Computed values

According to MACE-MPA-0 (machine-learned potential), MgZn4O5 [I-4, No. 82] has an E_f of -1.8 eV/atom. At the PBE+D3 level, Bi4S3Se3 [C2/m, No. 12] (remark: doubtful: it includes the strain energy of another functional's geometry) shows an E_f of -0.4 eV/atom. According to PET-MAD-S 1.6+D3(BJ) (machine-learned potential), AlGa2B3P6 [Cm, No. 8] has an E_f of -0.3 eV/atom. According to r²SCAN, KInTe2 [I4/mcm, No. 140] has an E_f of -0.9 eV/atom. At the DFT-LDA level, Pb2SSe [C2/m, No. 12] shows an E_f of -0.6 eV/atom. According to revPBE, Sc3In2AlN6 [C2/m] (remark: doubtful: it includes the strain energy of another functional's geometry) has an E_f of -1.0 eV/atom. According to PW91, RuNiSi2 [P21] (remark: doubtful: it includes the strain energy of another functional's geometry) has an E_f of -0.5 eV/atom. At the DFT-LDA level, InAl4GaAs6 [P3m1, No. 156] (remark: doubtful: it includes the strain energy of another functional's geometry) shows an E_f of -0.4 eV/atom. At the PET-OMAD-S (machine-learned potential) level, Hg2AsI [R3m, No. 160] shows an E_f of -0.1 eV/atom. At the PET-MAD-S 1.6 (machine-learned potential) level, RbReN2F2 [C2/c, No. 15] shows an E_f of -1.3 eV/atom. According to r²SCAN, Ba6GaBiO2 [P4/mmm, No. 123] has an E_f of -1.5 eV/atom. When Mg3P2O8 (P21/c) is measured, the formation enthalpy is -3780.7 kJ/mol (298 K). At the DFT-LDA level, Mg3P2O8 [R-3m] (remark: doubtful: it includes the strain energy of another functional's geometry) shows an E_f of -2.8 eV/atom. According to PET-MAD-S 1.6 (machine-learned potential), WMoB4 [R3m] has an E_f of -0.4 eV/atom. In the lab, HfAl (Cmcm) shows a formation enthalpy of -79.79 kJ/mol (direct synthesis calorimetry). According to RPBE, HfAl [P-6m2] (remark: doubtful: it includes the strain energy of another functional's geometry) has an E_f of -0.2 eV/atom. According to DFT-LDA, VWN2 [P-6m2] (remark: doubtful: it includes the strain energy of another functional's geometry) has an E_f of -1.3 eV/atom. According to GGA-PBEsol, CsSrBr2Cl [Pm, No. 6] has an E_f of -2.2 eV/atom.